Calculated properties

Within HSE06+D3, LiCuMgSnS$_4$ in I$\bar{4}$, No. 82 is found to have an enthalpy of formation of -0.97 eV/atom.

KBaCuTeO$_6$ in Imm2, No. 44 was studied in r2SCAN+rVV10, where its computed electronic band gap equals 0.43 eV.

Within r2SCAN+rVV10, Sr3CuAsTe2 in P63/mmc is found to have a computed electronic band gap of 0.90 eV.

Al$_3$RuO$_6$ in R32, No. 155 was studied in r2SCAN meta-GGA, where its net magnetization equals 0.00 μB per atom.

ArHgXe$_{34}$(30$\bar{3}$4) surface in P$\bar{6}$m2, No. 187 was studied in r2SCAN+rVV10, where its E$_{surf}$ equals 0.07 J/m².

Within HSE06 hybrid DFT, tetragonal pentamolybdenum trisilicide in I4/mcm, No. 140 is found to have a computed electronic band gap of 0.00 eV. Measurements on it find a band gap of 0 eV (metallic, no gap).

Within HSEsol, CdZn$_{15}$Ge$_{15}$Sb$_{32}$Po in P$\bar{4}$, No. 81 is found to have a ρ of 5.73 g/cm^3 and a formation energy with respect to competing phases of 50 meV atom⁻¹.

ZrSb$_3$ in P2$_1$/m, No. 11 was studied in r2SCAN+D4, where its cell volume per atom equals 25.8 Å³ per atom.

rock-salt cadmium sulphide in Fm$\bar{3}$m, No. 225 was studied in DFT (PBEsol), where its cell volume per atom equals 19.6 Å³ per atom. Experimentally, CdS (F-43m) has a volume of 24.81 Å³/atom (diffraction).

Within r2SCAN meta-GGA, Zr$_7$Sn$_2$C$_6$ in P$\bar{3}$m1, No. 164 is found to have a weighted surface energy of the Wulff shape of 1.18 J/m², a relative area of the most exposed facet family in the Wulff construction of 56 %, a flatness of the crystal's equilibrium form of 2.64, an elongation of the crystal's equilibrium form of 1, a sphericity (Wulff construction) of 0.74 and a formation energy of a 5-nanometer particle of -0.694 eV/atom.

Y2MgTe4 in Pnma was studied in r2SCAN+rVV10, where its shear elastic modulus equals 18 GPa and its Young's modulus equals 48 GPa.

Within r2SCAN meta-GGA, Ca$_3$Pt$_4$Ge$_{13}$ in Pm$\bar{3}$n, No. 223 is found to have an enthalpy of formation of -0.40 eV/atom.

Sb on Te's site in SrCa2Te2I2 in R-3m was studied in r2SCAN+rVV10, against HSE06's band edges, where its donor level below the CBM equals 2.50 eV, its acceptor ionization energy equals 1.04 eV, its ionisation energy of the defect's deepest level with respect to the closer band edge equals 1.04 eV, its acceptor-related photoluminescence band maximum ħω_max equals 1.52 eV and its classical capture barrier height in the configuration coordinate diagram equals 1.36 eV.

Tl9BiTe6 in I4/m (no spin) was studied in r2SCAN meta-GGA, where its cell volume per atom equals 33.8 Å³ per atom.

Chevrel-phase MgMo3Se4 in P-1 was studied in HSE06 hybrid DFT, where its computed electronic band gap equals 1.68 eV.

Li2CoO2 in P-3m1 was studied in r2SCAN+U+rVV10, where its net magnetization equals 0.00 μB per atom.

Within r2SCAN meta-GGA, Cu$_2$ZnSiTe$_4$ in Pc, No. 7 is found to have a ρ of 5.71 g/cm^3, a formation energy with respect to competing phases of 13 meV atom⁻¹ and a cohesive energy of the solid of 3.10 eV/atom. Experiment gives Cu2ZnSiTe4 (tetragonal) a density of 5.795 g/cm³ (from X-ray cell).

Within HSE06 hybrid DFT, K$_3$LaF$_6$ in P2$_1$/c, No. 14 is found to have a computed electronic band gap of 8.36 eV.

Rh$_4$PdCu$_4$Zn$_7$Ge$_2$ in P4/mmm, No. 123 was studied in r2SCAN meta-GGA, where its shear elastic modulus equals 53 GPa and its Young's modulus equals 145 GPa.

Within r2SCAN meta-GGA, RbMnCoAs2 in I-4m2 is found to have an enthalpy of formation of -0.47 eV/atom.

AgS2 in Pnnm was studied in r2SCAN+rVV10, where its ρ equals 4.81 g/cm^3, its formation energy with respect to competing phases equals 5 meV atom⁻¹, its cohesive energy of the solid equals 3.19 eV/atom and its DOS at E$_F$ equals 0.41 per eV per atom.

Within r2SCAN meta-GGA, LiCoP in P4/nmm (remark: the magnetic order is undecided) is found to have a net magnetization of 0.15 μB per atom.

europium(II) tungstate in I4$_1$/a, No. 88 was studied in r2SCAN meta-GGA, where its maximum on-site magnetic moment equals 6.66 μB, its μ$_{0M}$ equals 0.96 T and its ferromagnetic stabilization energy relative to the lowest competing magnetic order equals 5 meV per magnetic atom.

Zn$_2$Ge$_3$O$_8$ in P4$_3$32, No. 212 was studied in derived from HSE06, and from the study of self-trapping (r2SCAN, with the carrier's self-interaction removed), with any spin-orbit correction, where its computed bandgap with any SOC correction, minus the depth of the hole polaron level equals 2.76 eV.

Te$_{24}$O$_{49}$ in P1, No. 1 was studied in derived from HSE06, and from the study of self-trapping (r2SCAN+rVV10, with the carrier's self-interaction removed), with any spin-orbit correction, where its computed bandgap with any SOC correction, minus the depth of the hole polaron level equals 1.65 eV.

N-niobium(V) oxide was studied in HSE06 hybrid DFT, where its computed electronic band gap equals 3.19 eV. Experiment gives Nb2O5 (amorphous) a band gap of 3.4 eV.

Within r2SCAN meta-GGA, an O interstitial (Oᵢ) in Ba₂NdCu₃O₆ in P4/mmm (remark: 4f moments left out) is found to have an E$_b$ of one added O atom of 1.16 eV, a relaxation volume of one O interstitial of 0.3 Å3, a difference in total cell magnetic moment (with minus without one interstitial O atom) of 0.00 μB and a magnitude of the volume change on inserting one O atom of 0.3 Å3.

Cu$_3$BSe$_3$ in Pnma, No. 62 was studied in HSE06+D3, where its computed smallest direct gap equals 0.70 eV, its computed band gap including spin-orbit coupling equals 0.66 eV, its ρ equals 5.88 g/cm^3 and its formation energy with respect to competing phases equals 103 meV atom⁻¹.

Within r2SCAN meta-GGA, RuOs3Al4Si2 in Amm2 is found to have a ρ of 10.45 g/cm^3, a formation energy with respect to competing phases of 2 meV atom⁻¹, a cohesive energy of the solid of 6.07 eV/atom and a DOS at E$_F$ of 0.04 per eV per atom.

Within r2SCAN meta-GGA, LiAgZn₄Al₂O₈ in Pc, #7 is found to have a cell volume per atom of 11.6 Å³ per atom.

Within r2SCAN meta-GGA, Rb2ZrTe3 in P21/c is found to have a net magnetization of 0.00 μB per atom.

Rh$_2$WO$_6$ in I4/m, No. 87 was studied in r2SCAN meta-GGA, where its shear elastic modulus equals 35 GPa and its Young's modulus equals 96 GPa.